Calculated properties

compound, symmetry, case, method, remark, result, experiment
monoclinic MnGeO3, "C2/c, #15", -, B3LYP, not the ground state, calculated largest spacing between adjacent energy levels near the Fermi level 2.506 eV; calculated energy gap between occupied and unoccupied states 2.506 eV; highest spin magnetic moment among all atomic sites 4.396 μ_B, "ordered moment = 4.29 μB (for Mn, 4 K, neutron powder diffraction)"
rhombohedral CdCN2, "R-3m, #166", "point defect Sc(Cd), site fraction 1/13", optB86b-vdW, -, calculated largest spacing between adjacent energy levels near the Fermi level 2.331 eV; calculated energy gap between occupied and unoccupied states 0.000 eV, -
(110)-oriented cubic IrGe2 surface, "Fm-3m, #225", film 12.5 angstroms in thickness, DFT-LDA, -, work function Φ 4.58 eV, -
tetragonal Ti2MoAl, "P4/mmm, #123", -, DFT (PBEsol), -, DOS within ~0.2 eV of EF 0.660 states/eV per atom; average vF 3.559 10⁵ m/s; G_VRH 61.93 GPa; Hill Young's modulus EH 162.8 GPa; elastic stiffness constant C11 241.1 GPa; elastic stiffness constant C12 113.1 GPa, -
(11-20)-oriented rhombohedral SrZrPI surface, "R3m, #160", film 6.1 angstroms in thickness, v2-sregTM, -, DOS within ~0.2 eV of EF 0.679 states/eV per atom, -
orthorhombic CN, "Pnnm, #58", "point defect Ni(N), site fraction 1/24", DFT-LDA, doubtful: it includes the strain energy of another functional's geometry, substitution energy 4.94 eV, -
HfZrCSi, -, "(110) film, about 12 Å thick (on the ordered crystal's own axes)", HSE06 hybrid DFT, -, calculated Eg 0.00 eV, -
AgP2F12, P-1, -, vdW-DF-cx, "doubtful: the average over energy may be far from the value at the Fermi level itself, and can even change the other way", DOS within ~0.4 eV of EF 0.252 states/eV per atom, -
trigonal ScHfN, "P3m1, #156", "neutral point defect Hf(Sc), cell size N_atoms = 27", HSE06 hybrid DFT, -, DOS within ~0.4 eV of EF 0.514 states/eV per atom, -
monoclinic ordered CdSnAs0.5Sb1.5, "C2, #5", "point defect Ag(Cd), site fraction 1/8", PET-OMat-S (machine-learned potential), -, substitution energy 0.57 eV, -
RhAu8, I4/mmm, "(001) surface, 4.1 Å film", HSE06 hybrid DFT, doubtful, DOS within ~0.2 eV of EF 0.404 states/eV per atom, -
4H-SnS2, "P63mc, #186", "point defect Mo(Sn), site fraction 1/8", LDA+SOC, "doubtful: the moment doesn't fit the electron count, so bands are partly filled on this k-mesh", total magnetic moment per cell 0.600 μ_B; highest spin magnetic moment among all atomic sites 0.383 μ_B; largest magnitude of the atomic orbital moment μL 0.020 μ_B, -
Ca2Rh3As, R-3m, "Ag substituting for Rh, 1 in 12", HSE06 hybrid DFT, -, DOS within ~0.4 eV of EF 0.351 states/eV per atom, -
VPt8, I4/mmm, "(110) surface, 11.7 Å film", WC, -, work function Φ 5.28 eV, -
Co2Pt2Rh3, Cm, -, DFT (PBEsol), -, lattice parameter a 4.627 Å; b-axis length 2.669 Å; c lattice constant 15.11 Å; density ρ 14.61 g/cm3; mean nearest-neighbor separation 2.588 Å; average nearest-neighbor distance around Rh (CN = 12) 2.662 Å, -
PbB2ZrO6, R-3, "neutral B vacancy, 30-atom cell", r2SCAN meta-GGA, -, total magnetic moment per cell 1 μ_B; highest spin magnetic moment among all atomic sites 0.221 μ_B, -